Fe₃Au₅CoNi (Pm)
functional: PET-OMat-S (machine-learned potential)
formation energy: 0.15 eV per atom

CuGeSbSe (R3m), constrained to the CuGeAsSe lattice
functional: DFT-r2SCAN
density of states within about 0.2 eV of the Fermi level: 0.079 states/eV per atom

SrMgIn₂Ga₂ (P3̄m1)
functional: DFT-HSE06
computed band gap: 0.00 eV

PdCu₂Te₆ (P3̄1m), +1% equibiaxial strain in (0001)
functional: PBEsol+DMFT
computed band gap: 0.00 eV

BaPbCoGe₂ (I4mm)
functional: DFT-PBEsol
lowest optical phonon at the zone centre (negative if imaginary): 70.81 cm⁻¹

Ce₂O₂S (P3̄m1), +2% equibiaxial strain in (0001)
functional: DFT-PBEsol
volume: 18.1 Å³ per atom

ScAg₃As₂O₈ (C2/m), +2.4% equibiaxial strain in (100)
functional: DFT-HSE06
mean electron effective mass: 0.40 electron masses

cobalt disilicide (I4/mcm)
functional: RPA@r2SCAN
formation energy: -0.19 eV per atom
experimental value: CoSi2 (Fm-3m): formation enthalpy = -102.9 kJ/mol

Li₂MgSnS₄ (Pc)
functional: DFT-r2SCAN
volume: 22.2 Å³ per atom

rock-salt indium monophosphide (Fm3̄m)
functional: DFT-r2SCAN
density of states within about 0.2 eV of the Fermi level: 0.507 states/eV per atom
mean Fermi velocity: 6.991 10⁵ m/s

Ag₂MoBr₆ (R3̄)
functional: DFT-HSE06
remark: doubtful: it includes the strain energy of another functional's geometry
formation energy: -0.61 eV per atom

C₄H₇I₂NS₂ (Cc), uniaxial [010] strain of +2.4%
functional: DFT-PBEsol
volume: 15.5 Å³ per atom
experimental value: unstrained C4H7I2NS2 (Cc): volume = 15.58 Å³/atom (293 K, diffraction)

AlB₄N₅ (Imm2)
functional: mTASK
onset of strong absorption (10 per μm): 8.689 eV
reflectance at 589 nm: 11.27 %
refractive index at 589 nm: 2.011
extinction coefficient at 589 nm: 0.000
refractive index at 193 nm: 2.230
extinction coefficient at 193 nm: 0.011

Re₅Ga (Cmmm)
functional: TM
density of states within about 0.2 eV of the Fermi level: 0.944 states/eV per atom

CsTlCu₂Br₄ (I222)
functional: DFT (LDA)
remark: doubtful
mean electron effective mass: 5.00 electron masses

C7H6As2 (P21)
functional: DFT (LDA)
remark: doubtful
hole mass (harmonic mean over directions): 2.794 m_e